DFT results

* Nb4VRu (P4/mmm): DFT (LDA) mean density of states in a window of roughly ±0.2 eV centred on E_F 0.926 states/eV per atom
* YNbO4 (P2/c): rev-vdW-DF2 volume 12.3 Å^3/atom [measured: YNbO4 (C2/c): volume = 12.22 Å³/atom (diffraction)]
* Ba2AlNbO6 (Fm-3m): Hartree-Fock θ_D from elastic constants 552.5 K
* MgPb₂S₂Se (#139): DFT-PBEsol hole eff. mass (directional harmonic avg.) 0.358 m_e, G_VRH 21.42 GPa, VRH-averaged elastic modulus E 57.05 GPa, elastic tensor component C11 97.87 GPa, elastic tensor component C12 51.99 GPa
* ZrS3 (P21/m), +1% uniaxial strain along [100]: DFT (LDA) (remark: without LO-TO splitting) ω_max(Γ) 511 cm-1 [measured: unstrained ZrS3 (P21/m): highest zone-centre phonon = 525 cm⁻¹ (Raman)]
* SrCaNCl (#186): DFT-r2SCAN (remark: without LO-TO splitting) ω_max(Γ) 489 cm-1
* WRh₂ (#71), on the lattice of WCo2: PET-OMat-S (machine-learned potential) lowest Γ-point phonon frequency excluding acoustic modes (imaginary reported as negative) 167.7 cm-1
* Fe₂CoGe (#123): BEEF-vdW mean density of states in a window of roughly ±0.2 eV centred on E_F 0.877 states/eV per atom, avg. Fermi velocity v_F 2.073 10⁵ m/s, spin polarisation near the Fermi level -65.54 %, G_VRH 35.45 GPa, VRH-averaged elastic modulus E 99.73 GPa, elastic tensor component C11 205.5 GPa